{"compound": "monoclinic double perovskite Pb₂CoTeO₆", "space_group": "P2₁/c, no. 14", "method": "DFT-r2SCAN", "maximum atom-resolved spin moment [μ_B]": 2.680, "measured": "ordered moment = 2.43 μB (for Co, at 5 K, by neutron diffraction, on a powder)"}
{"compound": "PtCo₃SnS₂", "space_group": "R3̄m, no. 166", "method": "DFT (LDA)", "maximum atom-resolved spin moment [μ_B]": 0.672}
{"compound": "InCoVF₆", "space_group": "P4₂nm, no. 102", "method": "DFT-r2SCAN", "maximum atom-resolved spin moment [μ_B]": 2.720}
{"compound": "Rb₃PdVO₄", "space_group": "Cmcm, no. 63", "method": "DFT-r2SCAN", "maximum atom-resolved spin moment [μ_B]": 1.650}
{"compound": "CrSe", "space_group": "P63mc", "method": "DFT-HSE06", "maximum atom-resolved spin moment [μ_B]": 3.945, "measured": "CrSe (phase not stated): ordered moment = 2.9 μB (for Cr, in the basal plane, only the component perpendicular to c; non-collinear umbrella structure, total moment is larger, neutron diffraction)"}
{"compound": "AgCuCr₂Se₄", "space_group": "Cm, no. 8", "system": "+2% biaxial strain in the (001) plane", "method": "DFT-PBE", "maximum atom-resolved spin moment [μ_B]": 2.742}
{"compound": "Ni₂Sb₃O₇", "space_group": "Cmc2₁, no. 36", "method": "PBE+U", "maximum atom-resolved spin moment [μ_B]": 1.760}
{"compound": "MgVPCl", "space_group": "P4/mmm, no. 123", "system": "-0.75% biaxial strain in the (001) plane", "method": "DFT-PBEsol", "maximum atom-resolved spin moment [μ_B]": 2.488}
{"compound": "FeCo₂Ga", "space_group": "Cmmm, no. 65", "method": "DFT-PBEsol", "maximum atom-resolved spin moment [μ_B]": 2.746}
{"compound": "CdCoV₂O₇", "space_group": "Ima2, no. 46", "method": "DFT-r2SCAN", "maximum atom-resolved spin moment [μ_B]": 2.700}
{"compound": "Co4B6O13", "space_group": "I-43m", "method": "DFT-r2SCAN", "maximum atom-resolved spin moment [μ_B]": 2.640}
{"compound": "Cu₂NiSe₃", "space_group": "P6̄m2, no. 187", "system": "at 6 GPa", "method": "DFT-HSE06", "remark": "doubtful: the run may have ended in a false, metastable or unconverged electronic or spin state", "maximum atom-resolved spin moment [μ_B]": 1.042}
{"compound": "AuCrO₂", "space_group": "R3̄m, no. 166", "system": "on the lattice of AgCrO2", "method": "DFT-r2SCAN", "maximum atom-resolved spin moment [μ_B]": 2.892}
{"compound": "TiFeI₆", "space_group": "R3, no. 146", "method": "rVV10", "maximum atom-resolved spin moment [μ_B]": 3.383}
{"compound": "Ag₄MnO₃", "space_group": "Ama2, no. 40", "method": "DFT-r2SCAN", "maximum atom-resolved spin moment [μ_B]": 4.350}
{"compound": "α-quartz-type FePO4", "space_group": "P3121", "method": "DFT-PBEsol", "remark": "not the ground state", "maximum atom-resolved spin moment [μ_B]": 3.960, "measured": "FePO4 (Pnma): ordered moment = 4.15 μB (for Fe, at 2 K, by neutron diffraction, on a powder)"}